{"formula": "GaMnSr2Te5", "sg": "No. 36", "xc": "r2SCAN+rVV10", "total magnetic moment per atom [μ_B/atom]": 0.45}
{"formula": "Ra2S4V", "sg": "No. 11", "xc": "r2SCAN+rVV10", "total magnetic moment per atom [μ_B/atom]": 0.00}
{"formula": "BrCl2KMn", "sg": "No. 123", "xc": "r2SCAN+U+rVV10", "total magnetic moment per atom [μ_B/atom]": 0.00}
{"formula": "CoFeGeRu", "sg": "No. 216", "experiment": "saturation moment per atom = 1.25 μB (5 K, isothermal magnetisation)", "xc": "r2SCAN", "total magnetic moment per atom [μ_B/atom]": 1.25}
{"formula": "BaCu2(PO4)2·H2O", "sg": "No. 19", "xc": "r2SCAN", "total magnetic moment per atom [μ_B/atom]": 0.00}
{"formula": "Mn3Ta2Ti3", "sg": "No. 71", "xc": "r2SCAN", "total magnetic moment per atom [μ_B/atom]": 0.42}
{"formula": "CeOSe2V", "sg": "No. 12", "xc": "r2SCAN", "total magnetic moment per atom [μ_B/atom]": 0.60}
{"formula": "F6IrRb", "sg": "No. 2", "xc": "r2SCAN", "total magnetic moment per atom [μ_B/atom]": 0.00}
{"formula": "Mg14NbY", "sg": "No. 38", "xc": "r2SCAN", "total magnetic moment per atom [μ_B/atom]": 0.00}
{"formula": "C20H18CoN6O10", "sg": "No. 2", "xc": "r2SCAN+rVV10", "total magnetic moment per atom [μ_B/atom]": 0.05}
{"formula": "Li4O4Rh", "sg": "No. 2", "xc": "r2SCAN", "total magnetic moment per atom [μ_B/atom]": 0.11}
{"formula": "Cr", "sg": "No. 229", "xc": "r2SCAN", "total magnetic moment per atom [μ_B/atom]": 0.00}